DFT results

compound	space group	case	method	remark	result	observed
triclinic C8H6BrN	No. 2	-	HSE06+D3	-	volume 11.9 Å³/atom	volume 12.22 Å³/atom (296 K, diffraction)
monoclinic SnCa2N2	No. 12	-	r2SCAN	-	lowest q = 0 optical phonon frequency ν_opt (minus sign if imaginary) -116.9 1/cm	-
NbW2	Fd-3m	on the lattice of ZrW2	PBEsol	-	bulk modulus B 205 GPa	-
NiZn7	Fm-3m	-	r2SCAN-L	-	mean density of states in a window of roughly ±0.2 eV centred on E_F 0.254 states/eV per atom	-
trigonal MnLaSbO6	No. 149	biaxially strained by -1% in the (0001) plane	PBEsol+DMFT	-	largest screened d-shell local moment in the paramagnetic phase 2.954 Bohr magnetons; highest instantaneous on-site magnetic moment of the d electrons 3.155 Bohr magnetons	-
tetragonal Al2Co4MoTa	No. 123	-	PBEsol	-	E_f -0.34 eV per atom	-
orthorhombic HNiTe2	No. 31	-	rev-vdW-DF2	doubtful	optical constant k at λ = 589 nm 2.586	-
rhombohedral B6As	No. 166	-	PBEsol	doubtful	electron effective mass 0.34 m0	-
rhombohedral In3Mg2	No. 166	-	PBEsol	-	bulk modulus B 45 GPa	-
orthorhombic Ni3RuGe2Si2	No. 38	+1% uniaxial deformation along [010]	SG4	-	mean density of states in a window of roughly ±0.2 eV centred on E_F 0.202 states/eV per atom	-
rhombohedral Cd4HgSe2Te3	No. 160	in the unit cell of HgZn4Se2Te3	SOGGA	doubtful: the gap is so narrow that the bands may be crossed or inverted	calculated E_g^dir 0.098 eV	-
hexagonal Cu3Ru2Y	No. 191	-	HSE06	-	volume 15.3 Å³/atom	-
trigonal PtCo2	No. 164	biaxially strained by -1% in the (0001) plane	r2SCAN	-	mean density of states in a window of roughly ±0.2 eV centred on E_F 0.676 states/eV per atom; mean Fermi speed 4.630 10⁵ m/s; spin polarization ratio near the Fermi energy -59.50 %; maximum local spin moment 2.051 Bohr magnetons	-
tetragonal Al5Sc4Mg	No. 123	-	HSE06	-	mean density of states in a window of roughly ±0.2 eV centred on E_F 0.408 states/eV per atom	-
hexagonal ReB2	No. 194	-	r2SCAN	-	calculated E_g 0.00 eV	-
hexagonal Fe3W2Si	No. 194	uud state	r2SCAN	-	net magnetization 0.22 μB per atom	-